Q: What does rVV10 give for SrN2 (space group #139)?
A: The V/N is 15.5 Å³/atom.

Task: estimate the DFT (PBEsol) result for CsRbH2Se2 (space group #6).
Answer: V/N 30.5 Å³/atom

Task: estimate the PET-MAD-S 1.6 (machine-learned potential) result for CdGeBi2 (space group I-42d).
Answer: V/N 35.0 Å³/atom

Task: estimate the WC result for LaSc2Cu (space group #99).
Answer: V/N 23.0 Å³/atom

Q: What does DFT (PBEsol) give for ordered Zn0.5Cd0.5Te (space group #115) (m/n superlattice, m = 4, n = 4)?
A: The V/N is 30.9 Å³/atom.

Q: What does optB86b-vdW give for η-Mn3N2 (space group I4/mmm) (-2.4% uniaxial strain along [001])?
A: The V/N is 9.3 Å³/atom.

Task: estimate the DFT (r2SCAN) result for La2Sc3P4As (space group #44).
Answer: V/N 22.9 Å³/atom

Q: What does DFT (PBEsol) give for ScVO4 (space group #13)?
A: The V/N is 10.0 Å³/atom.
In the lab, ScVO4 (I41/amd) shows a volume of 11.72 Å³/atom (diffraction).